PBEsol predicts that BN (space group F-43m) (-1% uniaxial strain along [111]) (remark: without LO-TO splitting) has a highest-frequency Γ mode without LO–TO splitting of 1077 cm-1. When unstrained BN (zinc blende, F-43m) is measured, the highest zone-centre phonon is 1055 cm⁻¹ (UV Raman).
PET-MAD-S 1.6 (machine-learned potential) predicts that ordered MgSe0.4Te0.6 (space group R3m) (remark: without LO-TO splitting) has a highest-frequency Γ mode without LO–TO splitting of 321 cm-1.
r²SCAN gives SnC (space group P3m1) ((0001) in-plane biaxial strain of +0.8%) (remark: without LO-TO splitting) a highest-frequency Γ mode without LO–TO splitting of 658 cm-1.
r²SCAN predicts that SrHfPd2 (space group P4/mmm) (remark: without LO-TO splitting) has a highest-frequency Γ mode without LO–TO splitting of 161 cm-1.
r²SCAN predicts that rutile MoO2 (remark: without LO-TO splitting) has a highest-frequency Γ mode without LO–TO splitting of 605 cm-1. Experiment gives MoO2 (monoclinic, P21/c) a highest zone-centre phonon of 740 cm⁻¹ (film, Raman spectroscopy).
PET-OMat-S (machine-learned potential) gives Zr2Se (space group P63/mmc) (remark: without LO-TO splitting) a highest-frequency Γ mode without LO–TO splitting of 235 cm-1.
PBEsol+D3(BJ) predicts that MgGa2Se4 (space group P-42m) (remark: without LO-TO splitting) has a highest-frequency Γ mode without LO–TO splitting of 321 cm-1.
r²SCAN gives Ba3Sc3Ge2SbO14 (space group P321) (remark: without LO-TO splitting) a highest-frequency Γ mode without LO–TO splitting of 815 cm-1.
PBEsol gives Ti3Au2NiGaAl2 (space group Amm2) (remark: without LO-TO splitting) a highest-frequency Γ mode without LO–TO splitting of 330 cm-1.
HSE06 predicts that Pb2HgSeTe2 (space group P1) (remark: without LO-TO splitting) has a highest-frequency Γ mode without LO–TO splitting of 142 cm-1.
PET-OMAD-S (machine-learned potential) gives TiNb4 (space group R-3m) (remark: without LO-TO splitting) a highest-frequency Γ mode without LO–TO splitting of 201 cm-1.
r²SCAN gives BeZn3S4 (space group I-42m) (remark: without LO-TO splitting) a highest-frequency Γ mode without LO–TO splitting of 515 cm-1.
PBEsol predicts that HgZn3Te4 (space group P3m1) (remark: without LO-TO splitting) has a highest-frequency Γ mode without LO–TO splitting of 191 cm-1.
r²SCAN gives La3YAs4 (space group Cmmm) (remark: without LO-TO splitting) a highest-frequency Γ mode without LO–TO splitting of 184 cm-1.
MACE-MPA-0 (machine-learned potential) predicts that ordered Hg0.25Zn0.75S0.25Te0.75 (space group P3m1) ((10-10) in-plane biaxial strain of +2.4%) (remark: without LO-TO splitting) has a highest-frequency Γ mode without LO–TO splitting of 259 cm-1.
r²SCAN predicts that B2 NiAl (space group Pm-3m) (+4.5% shear strain between [110] and [001]) (remark: without LO-TO splitting) has a highest-frequency Γ mode without LO–TO splitting of 341 cm-1.